Computed values

Task: estimate the PBE+U result for VRu2O6 in C2/c.
Answer: lattice constant a 15.52 Å, lattice constant b 4.615 Å, lattice constant c 5.442 Å and β of the conventional cell 95.00 °

Q: What does r²SCAN give for monoclinic Ti3CrCN3 in Cm (-1% [001] uniaxial strain)?
A: The lattice constant a is 9.926 Å, the lattice constant b is 3.009 Å, the lattice constant c is 5.117 Å, the density is 5.508 g/cm³, the mean distance to the nearest neighbour is 2.073 Å and the shortest distance from Ti to its first shell of neighbours is 2.053 Å.

Task: estimate the PBEsol result for rhombohedral In3GaO6 in R3.
Answer: lattice constant a 5.379 Å, lattice constant c 14.19 Å, density 7.147 g/cm³ and mean distance to the nearest neighbour 2.047 Å

Task: estimate the PBE+D3(BJ) result for monoclinic Hf2SSe2Te in Cm (+2.4% [001] uniaxial strain).
Answer: lattice constant a 25.52 Å, lattice constant b 3.716 Å, lattice constant c 6.607 Å, density 7.343 g/cm³, mean distance to the nearest neighbour 2.660 Å and shortest distance from S to its first shell of neighbours 2.533 Å

Task: estimate the PBE+D3(BJ) result for hexagonal WMoS4 in P-6m2 ((0001) biaxial strain, ε = +1%).
Answer: lattice constant a 3.183 Å, lattice constant c 12.08 Å, density 6.393 g/cm³, mean distance to the nearest neighbour 2.410 Å, shortest distance from S to its first shell of neighbours 2.407 Å and longest distance from S to its first shell of neighbours 2.414 Å

Q: What does PBE+U give for rhombohedral Ba3NiIrO6 in R-3c?
A: The lattice constant a is 10.15 Å and the lattice constant c is 11.53 Å.

Task: estimate the PBE+D3(BJ) result for trigonal Ga8SeS7 in P3m1 (at 2 GPa).
Answer: lattice constant a 3.572 Å, lattice constant c 30.04 Å, density 4.307 g/cm³, mean distance to the nearest neighbour 2.341 Å, shortest distance from Ga to its first shell of neighbours 2.330 Å and longest distance from Ga to its first shell of neighbours 2.428 Å

Q: What does PBE give for beta-Mn2V2O7 (+2.4% [010] uniaxial strain)?
A: The lattice constant a is 6.355 Å, the lattice constant b is 8.989 Å, the lattice constant c is 5.024 Å, the density is 3.832 g/cm³, the mean distance to the nearest neighbour is 1.818 Å and the shortest distance from V to its first shell of neighbours is 1.747 Å.
When Mn2V2O7 (beta, monoclinic, C2/m) is measured, a = 6.713, b = 8.725, c = 4.969 Å (diffraction, on the paper's own axes). When unstrained Mn2V2O7 (thortveitite type, C2/m) is measured, the density is 3.8 g/cm³ (X-ray).

Task: estimate the PBEsol result for orthorhombic Co3GeSi2 in Cmmm ((010) biaxial strain, ε = -2%).
Answer: lattice constant a 3.906 Å, lattice constant b 12.37 Å, lattice constant c 2.705 Å, density 7.765 g/cm³, mean distance to the nearest neighbour 2.376 Å and shortest distance from Si to its first shell of neighbours 2.376 Å

Task: estimate the PBEsol result for trigonal InAlSb2 in P3m1 ((0001) biaxial strain, ε = -1.5%).
Answer: lattice constant a 4.404 Å, lattice constant c 22.08 Å, density 5.174 g/cm³, mean distance to the nearest neighbour 2.693 Å, shortest distance from Al to its first shell of neighbours 2.650 Å and longest distance from Al to its first shell of neighbours 2.683 Å

Task: estimate the PBEsol result for La4O4SSe in P2/m.
Answer: lattice constant a 6.984 Å, lattice constant b 4.030 Å, lattice constant c 6.985 Å, density 6.171 g/cm³, mean distance to the nearest neighbour 2.520 Å and β of the conventional cell 90.05 °

Q: What does PBE give for hexagonal LuFe3Al2 in P-62m?
A: The lattice constant a is 8.878 Å and the lattice constant c is 3.998 Å.

Task: estimate the PBE result for TiHfCN in P4/mmm (+2% biaxial strain in the (001) plane).
Answer: lattice constant a 3.246 Å, lattice constant c 4.376 Å, density 9.089 g/cm³, mean distance to the nearest neighbour 2.188 Å, shortest distance from Hf to its first shell of neighbours 2.188 Å and longest distance from Hf to its first shell of neighbours 2.295 Å

Task: estimate the PBEsol result for K2TeCl6 in Fm-3m (at 1 GPa).
Answer: lattice constant a 9.866 Å, density 2.894 g/cm³, mean distance to the nearest neighbour 2.733 Å and mean distance from the K site to its 12 nearest neighbours 3.489 Å
Experiment gives K2TeCl6 (K2PtCl6 type (J1_1), Fm-3m) at ambient pressure a = 10.16 Å. Experiment gives K2TeCl6 (phase not stated) at ambient pressure a density of 2.645 g/cm³.

Q: What does PBE give for hexagonal Ag2In in P63/mmc (at 6 GPa)?
A: The lattice constant a is 4.725 Å, the lattice constant c is 5.712 Å, the density is 9.941 g/cm³, the mean distance to the nearest neighbour is 2.771 Å and the mean distance from the Ag site to its first shell of neighbours is 3.001 Å.

Task: estimate the PBE result for monoclinic Sc7InN8 in C2/m.
Answer: lattice constant a 10.17 Å, lattice constant b 4.539 Å, lattice constant c 9.087 Å, density 4.793 g/cm³, mean distance to the nearest neighbour 2.234 Å and β of the conventional cell 116.5 °

Q: What does PBE+U give for rhombohedral Na2Mn3AsO8 in R-3m?
A: The lattice constant a is 6.178 Å and the lattice constant c is 15.11 Å.

Task: estimate the PBEsol result for monoclinic InGa6AlN8 in Cm (+3% [100] uniaxial strain).
Answer: lattice constant a 22.34 Å, lattice constant b 3.194 Å, lattice constant c 5.556 Å, density 5.853 g/cm³, mean distance to the nearest neighbour 1.952 Å and shortest distance from Ga to its first shell of neighbours 1.917 Å

Task: estimate the PBE+D3(BJ) result for hexagonal Ta3SeI7 in P63mc (at 4 GPa).
Answer: lattice constant a 7.370 Å, lattice constant c 12.77 Å, density 8.347 g/cm³, mean distance to the nearest neighbour 2.704 Å, shortest distance from Ta to its first shell of neighbours 2.528 Å and longest distance from Ta to its first shell of neighbours 2.946 Å

Task: estimate the PBEsol result for tetragonal Ga7AlP8 in P-4m2 ((001) biaxial strain, ε = -1.2%).
Answer: lattice constant a 3.804 Å, lattice constant c 21.99 Å, density 3.981 g/cm³, mean distance to the nearest neighbour 2.346 Å, shortest distance from Ga to its first shell of neighbours 2.345 Å and longest distance from Ga to its first shell of neighbours 2.348 Å

Task: estimate the PBE result for monoclinic MoCrSb4 in P2 ((010) biaxial strain, ε = -1%).
Answer: lattice constant a 6.089 Å, lattice constant b 3.321 Å, lattice constant c 6.937 Å, density 7.518 g/cm³, mean distance to the nearest neighbour 2.713 Å and shortest distance from Cr to its first shell of neighbours 2.703 Å

Task: estimate the PBEsol result for monoclinic Cu4In3AlO8 in C2/m.
Answer: lattice constant a 11.61 Å, lattice constant b 3.181 Å, lattice constant c 11.18 Å, density 6.135 g/cm³, mean distance to the nearest neighbour 1.898 Å and β of the conventional cell 98.61 °

Task: estimate the PBEsol result for trigonal ZrSiC2 in P3m1 ((0001) biaxial strain, ε = -1%).
Answer: lattice constant a 3.281 Å, lattice constant c 11.11 Å, density 4.596 g/cm³, mean distance to the nearest neighbour 1.975 Å, shortest distance from Zr to its first shell of neighbours 2.091 Å and longest distance from Zr to its first shell of neighbours 2.253 Å

Task: estimate the PBE+D3(BJ) result for monoclinic TaWMo2Se8 in Cm (+0.75% [001] uniaxial strain).
Answer: lattice constant a 25.88 Å, lattice constant b 3.313 Å, lattice constant c 5.796 Å, density 8.149 g/cm³, mean distance to the nearest neighbour 2.543 Å and shortest distance from Mo to its first shell of neighbours 2.536 Å

Task: estimate the r²SCAN result for PdPtGeSi in Pm.
Answer: lattice constant a 6.114 Å, lattice constant b 3.604 Å, lattice constant c 11.36 Å, density 10.68 g/cm³, mean distance to the nearest neighbour 2.447 Å and β of the conventional cell 90.02 °

Q: What does r²SCAN give for zinc-blende CdTe in F-43m (-1.2% uniaxial strain along [111])?
A: The lattice constant a is 6.548 Å, the density is 5.680 g/cm³, the mean distance to the nearest neighbour is 2.830 Å, the shortest distance from Te to its first shell of neighbours is 2.830 Å, the longest distance from Te to its first shell of neighbours is 2.837 Å and the mean transverse strain is 0.353 %.
Measurements on unstrained CdTe (F-43m) find a density of 5.86 g/cm³ (300 K). Measurements on unstrained CdTe (zincblende, F-43m) find a = 6.482 Å (298 K).

Q: What does r²SCAN give for monoclinic Hf2WMoN4 in C2/m?
A: The lattice constant a is 12.67 Å, the lattice constant b is 2.942 Å, the lattice constant c is 5.098 Å, the density is 13.22 g/cm³, the mean distance to the nearest neighbour is 2.217 Å and the β of the conventional cell is 113.7 °.

Task: estimate the PBE+D3(BJ) result for trigonal HfSSe in P3m1.
Answer: lattice constant a 3.656 Å, lattice constant c 5.925 Å, density 7.010 g/cm³, mean distance to the nearest neighbour 2.579 Å, shortest distance from Se to its first shell of neighbours 2.668 Å and longest distance from Se to its first shell of neighbours 2.668 Å

Task: estimate the PBE+D3(BJ) result for In2Ga2S3Se in P3m1 (+0.5% biaxial strain in the (0001) plane).
Answer: lattice constant a 3.784 Å, lattice constant c 15.95 Å, density 4.570 g/cm³, mean distance to the nearest neighbour 2.480 Å, shortest distance from Ga to its first shell of neighbours 2.399 Å and longest distance from Ga to its first shell of neighbours 2.456 Å

Q: What does PBEsol give for rhombohedral Y2Sc2InN5 in R3m?
A: The lattice constant a is 3.314 Å, the lattice constant c is 40.02 Å, the density is 5.921 g/cm³ and the mean distance to the nearest neighbour is 2.308 Å.

Task: estimate the PBE result for MoFeB8 in C2/m (-0.75% uniaxial strain along [010]).
Answer: lattice constant a 7.370 Å, lattice constant b 2.984 Å, lattice constant c 7.284 Å, density 4.993 g/cm³, mean distance to the nearest neighbour 1.809 Å and shortest distance from B to its first shell of neighbours 1.719 Å

Task: estimate the rev-vdW-DF2 result for InCl in Cmcm.
Answer: lattice constant a 4.298 Å, lattice constant b 12.23 Å, lattice constant c 4.490 Å, density 4.228 g/cm³ and mean distance to the nearest neighbour 2.877 Å
In experiments on it, the density is 4.18 g/cm³ (red, 298 K).